Within r2SCAN, tetragonal Ag8Al (space group I4/mmm, No. 139) is found to have a cell parameter a of 8.640 Å, a lattice parameter c of 4.103 Å, a volumetric mass density of 9.651 g/cc and a mean nearest-neighbor separation of 2.845 Å.
C15 NbCr2 was studied in PBEsol, where its cell parameter a equals 6.870 Å, its volumetric mass density equals 8.067 g/cc and its mean nearest-neighbor separation equals 2.569 Å. In the lab, NbCr2 (Fd-3m) shows a = 6.974 Å (diffraction) and a density of 7.76 g/cm³.
Within HSE06, ZnAl2O4 spinel (space group Fd-3m) is found to have a cell parameter a of 8.081 Å, a volumetric mass density of 4.616 g/cc, a mean nearest-neighbor separation of 1.917 Å, a minimum first-shell coordination distance d_min of Al of 1.912 Å and a maximum first-shell bond length around aluminum of 1.912 Å. Experiment gives it a = 8.082 Å (powder X-ray diffraction) and a density of 4.62 g/cm³ (gahnite).
orthorhombic La3In2 (space group Immm, No. 71) (ε_biax = -1.2% in the (010) plane) was studied in r2SCAN, where its cell parameter a equals 5.264 Å, its b lattice parameter equals 7.507 Å, its lattice parameter c equals 8.028 Å, its volumetric mass density equals 6.767 g/cc, its mean nearest-neighbor separation equals 3.134 Å and its minimum first-shell coordination distance d_min of In equals 2.965 Å.
FeB-type TiSi (space group Pnma) (-0.5% biaxial strain in the (001) plane) was studied in r2SCAN, where its cell parameter a equals 6.474 Å, its b lattice parameter equals 3.615 Å, its lattice parameter c equals 5.000 Å, its volumetric mass density equals 4.311 g/cc, its mean nearest-neighbor separation equals 2.473 Å and its minimum first-shell coordination distance d_min of Ti equals 2.562 Å. Experimentally, TiSi (Pnma) has a = 6.55, b = 3.64, c = 4.99 Å (published cell of synthetic TiSi, on the paper's own axes). Experimentally, unstrained TiSi (orthorhombic, Pnma) has a density of 4.32 g/cm³ (theoretical density).
Within HSE06, LiFeBr4 (space group I-4) is found to have a cell parameter a of 6.254 Å, a lattice parameter c of 10.72 Å, a volumetric mass density of 3.028 g/cc and a mean nearest-neighbor separation of 2.387 Å.
Within HSE06, CsPbInCl6 (space group P312) is found to have a cell parameter a of 7.217 Å, a volumetric mass density of 3.260 g/cc, a mean nearest-neighbor separation of 2.690 Å, a minimum first-shell coordination distance d_min of Pb of 2.905 Å and a maximum first-shell bond length around lead of 2.905 Å.
monoclinic In3GaAlP5 (space group Cm, No. 8) (2 GPa) was studied in r2SCAN, where its cell parameter a equals 13.33 Å, its b lattice parameter equals 4.007 Å, its lattice parameter c equals 9.841 Å, its volumetric mass density equals 4.327 g/cc, its mean nearest-neighbor separation equals 2.401 Å and its minimum first-shell coordination distance d_min of P equals 2.342 Å.
monoclinic MgBeSe2 (space group Cm, No. 8) was studied in r2SCAN, where its cell parameter a equals 12.91 Å, its b lattice parameter equals 3.875 Å, its lattice parameter c equals 6.919 Å, its volumetric mass density equals 3.716 g/cc, its mean nearest-neighbor separation equals 2.325 Å and its lattice angle β of the conventional cell equals 99.05 deg.
Within HSE06+D3, trigonal AsSeCl (space group P3m1, No. 156) (ε_biax = +3% in the (0001) plane) is found to have a cell parameter a of 3.806 Å, a lattice parameter c of 6.030 Å, a volumetric mass density of 4.156 g/cc, a mean nearest-neighbor separation of 2.639 Å, a minimum first-shell coordination distance d_min of Se of 2.601 Å and a maximum first-shell bond length around selenium of 2.601 Å.
tetragonal Al3As2Sb (space group I-4m2, No. 119) was studied in r2SCAN, where its cell parameter a equals 4.136 Å, its lattice parameter c equals 17.51 Å, its volumetric mass density equals 3.908 g/cc, its mean nearest-neighbor separation equals 2.509 Å, its minimum first-shell coordination distance d_min of Sb equals 2.626 Å and its maximum first-shell bond length around antimony equals 2.626 Å.
Within r2SCAN, tetragonal Y2GaSi2 (space group P4/mbm, No. 127) is found to have a cell parameter a of 6.963 Å, a lattice parameter c of 4.242 Å, a volumetric mass density of 4.905 g/cc and a mean nearest-neighbor separation of 2.654 Å.
Within r2SCAN, orthorhombic Mg2GaSi (space group Amm2, No. 38) is found to have a cell parameter a of 3.917 Å, a b lattice parameter of 4.109 Å, a lattice parameter c of 9.531 Å, a volumetric mass density of 3.169 g/cc and a mean nearest-neighbor separation of 2.582 Å.
beta-TiBr3 (space group P63/mcm) (at 2 GPa) was studied in r2SCAN+D3(BJ), where its cell parameter a equals 6.349 Å, its lattice parameter c equals 5.823 Å, its volumetric mass density equals 4.698 g/cc, its mean nearest-neighbor separation equals 2.540 Å, its minimum first-shell coordination distance d_min of Br equals 2.540 Å and its maximum first-shell bond length around bromine equals 2.540 Å. As measured, TiBr3 (P63/mcm) at ambient pressure has a = 6.595, c = 6.095 Å (powder). As measured, TiBr3 (phase not stated) at ambient pressure has a density of 4.24 g/cm³ (293 K, pycnometry).
trigonal Sn2GeSi5 (space group P3m1, No. 156) (ε_biax = +0.8% in the (0001) plane) was studied in r2SCAN, where its cell parameter a equals 4.084 Å, its lattice parameter c equals 13.40 Å, its volumetric mass density equals 3.864 g/cc, its mean nearest-neighbor separation equals 2.461 Å, its minimum first-shell coordination distance d_min of Ge equals 2.416 Å and its maximum first-shell bond length around germanium equals 2.480 Å.
trigonal AgC2N3 was studied in r2SCAN, where its cell parameter a equals 3.531 Å, its lattice parameter c equals 23.85 Å, its volumetric mass density equals 3.365 g/cc, its mean nearest-neighbor separation equals 1.334 Å, its minimum first-shell coordination distance d_min of Ag equals 2.054 Å and its maximum first-shell bond length around silver equals 2.054 Å. As measured, AgC2N3 (P3121) has a = 3.599, c = 22.859 Å (single crystal, 293 K, single-crystal X-ray diffraction).
ilmenite-type NaNbO3 (space group R-3, No. 148) (ε_biax = +1% in the (0001) plane) was studied in r2SCAN, where its cell parameter a equals 5.396 Å, its lattice parameter c equals 15.45 Å, its volumetric mass density equals 4.193 g/cc, its mean nearest-neighbor separation equals 1.990 Å, its minimum first-shell coordination distance d_min of O equals 1.894 Å and its maximum first-shell bond length around oxygen equals 1.894 Å. In the lab, unstrained NaNbO3 (Pbcm) shows a density of 4.57 g/cm³ (theoretical (X-ray) density). In the lab, unstrained NaNbO3 (R-3) shows a = 5.343, c = 15.649 Å (time-of-flight powder neutron diffraction).
Within r2SCAN, wurtzite MgSe (space group P6_3mc, No. 186) (ε_biax = +1.5% in the (11-20) plane) is found to have a cell parameter a of 4.255 Å, a lattice parameter c of 6.916 Å, a volumetric mass density of 3.210 g/cc, a mean nearest-neighbor separation of 2.583 Å, a minimum first-shell coordination distance d_min of Mg of 2.583 Å and a maximum first-shell bond length around magnesium of 2.599 Å. In experiments on unstrained MgSe (hexagonal, P63mc), a = 4.145, c = 6.723 Å. In experiments on unstrained MgSe (rock salt, Fm-3m), the density is 4.21 g/cm³.
wurtzite BeO (space group P6_3mc, No. 186) (ε_biax = +1.5% in the (11-20) plane) was studied in r2SCAN, where its cell parameter a equals 2.721 Å, its lattice parameter c equals 4.442 Å, its volumetric mass density equals 2.949 g/cc, its mean nearest-neighbor separation equals 1.650 Å, its minimum first-shell coordination distance d_min of Be equals 1.650 Å and its maximum first-shell bond length around beryllium equals 1.676 Å. When unstrained BeO (wurtzite, P63mc) is measured, a = 2.698, c = 4.379 Å and the density is 3.03 g/cm³.
Within r2SCAN, orthorhombic KRbAg2O4 (space group Amm2, No. 38) (7.5 GPa) is found to have a cell parameter a of 5.900 Å, a b lattice parameter of 3.376 Å, a lattice parameter c of 12.48 Å, a volumetric mass density of 5.400 g/cc, a mean nearest-neighbor separation of 2.133 Å and a minimum first-shell coordination distance d_min of O of 1.974 Å.
15R-SiC (10 GPa) was studied in r2SCAN, where its cell parameter a equals 3.037 Å, its lattice parameter c equals 37.26 Å, its volumetric mass density equals 3.356 g/cc, its mean nearest-neighbor separation equals 1.859 Å, its minimum first-shell coordination distance d_min of Si equals 1.858 Å and its maximum first-shell bond length around silicon equals 1.868 Å. Experimentally, SiC (15R, R3m) at ambient pressure has a = 3.079, c = 37.78 Å and a density of 3.21 g/cm³.
Within r2SCAN, monoclinic Mo3WO12 (space group Cm, No. 8) (4 GPa) is found to have a cell parameter a of 10.63 Å, a b lattice parameter of 10.62 Å, a lattice parameter c of 3.885 Å, a volumetric mass density of 5.030 g/cc, a mean nearest-neighbor separation of 1.754 Å and a minimum first-shell coordination distance d_min of Mo of 1.723 Å.
Within rVV10, rhombohedral Sb4Se3 (space group R-3m, No. 166) (3 GPa) is found to have a cell parameter a of 4.166 Å, a lattice parameter c of 38.83 Å, a volumetric mass density of 6.178 g/cc, a mean nearest-neighbor separation of 2.886 Å, a minimum first-shell coordination distance d_min of Sb of 2.848 Å and a maximum first-shell bond length around antimony of 3.018 Å.
Sn2Ge4SeTe5 (space group P3m1) was studied in PBEsol, where its cell parameter a equals 4.210 Å, its lattice parameter c equals 21.13 Å, its volumetric mass density equals 6.375 g/cc and its mean nearest-neighbor separation equals 2.879 Å.
Within r2SCAN, triclinic RbCdSbBr3Cl3 (space group P1, No. 1) (ε_[100] = -0.8%, uniaxial) is found to have a cell parameter a of 6.972 Å, a b lattice parameter of 7.070 Å, a lattice parameter c of 7.389 Å, a volumetric mass density of 3.480 g/cc, a mean nearest-neighbor separation of 2.759 Å and a minimum first-shell coordination distance d_min of Sb of 2.649 Å.
Within r2SCAN, tetragonal BeZnS2 (space group P-4m2, No. 115) (ε_[001] = +1.5%, uniaxial) is found to have a cell parameter a of 3.592 Å, a lattice parameter c of 5.263 Å, a volumetric mass density of 3.388 g/cc, a mean nearest-neighbor separation of 2.187 Å, a minimum first-shell coordination distance d_min of Be of 2.146 Å and a maximum first-shell bond length around beryllium of 2.146 Å.
Within r2SCAN, orthorhombic Mg3ZnO4 (space group Pmmm, No. 47) (16 GPa) is found to have a cell parameter a of 2.909 Å, a b lattice parameter of 4.107 Å, a lattice parameter c of 5.811 Å, a volumetric mass density of 4.839 g/cc, a mean nearest-neighbor separation of 2.044 Å and a minimum first-shell coordination distance d_min of Mg of 2.027 Å.
Within r2SCAN+rVV10, monoclinic FeC2N2S2 (space group C2/m, No. 12) (ε_[100] = +1.5%, uniaxial) (remark: not the ground state) is found to have a cell parameter a of 10.70 Å, a b lattice parameter of 3.673 Å, a volumetric mass density of 2.463 g/cc, a mean nearest-neighbor separation of 1.425 Å, a minimum first-shell coordination distance d_min of S of 1.644 Å and a maximum first-shell bond length around sulfur of 1.644 Å. In experiments on FeC2N2S2 (C2/m), a = 10.63, b = 3.742, c = 6.168 Å (10 K, neutron powder diffraction, on the paper's own axes).
Within r2SCAN, TiV2Co6Sn3 (space group Immm) (at 8 GPa) is found to have a cell parameter a of 4.177 Å, a b lattice parameter of 5.960 Å, a lattice parameter c of 12.54 Å, a volumetric mass density of 9.146 g/cc, a mean nearest-neighbor separation of 2.557 Å and a minimum first-shell coordination distance d_min of Sn of 2.553 Å.
Within r2SCAN, MgVSn (space group P4/nmm) (at 4 GPa) is found to have a cell parameter a of 3.992 Å, a lattice parameter c of 7.001 Å, a volumetric mass density of 5.772 g/cc, a mean nearest-neighbor separation of 2.779 Å and an average of the 9 shortest interatomic distances from the Sn site of 2.803 Å.
orthorhombic HfV2C2 (space group Immm, No. 71) was studied in r2SCAN, where its cell parameter a equals 3.093 Å, its b lattice parameter equals 3.994 Å, its lattice parameter c equals 9.744 Å, its volumetric mass density equals 8.398 g/cc, its mean nearest-neighbor separation equals 2.062 Å and its mean separation ⟨d⟩ between vanadium and its 4 closest neighbors equals 2.025 Å.
PdPtAuCu2 (space group Cm) (at 10 GPa) was studied in r2SCAN, where its cell parameter a equals 8.185 Å, its b lattice parameter equals 3.877 Å, its lattice parameter c equals 5.717 Å, its volumetric mass density equals 15.30 g/cc, its mean nearest-neighbor separation equals 2.579 Å and its minimum first-shell coordination distance d_min of Pt equals 2.576 Å.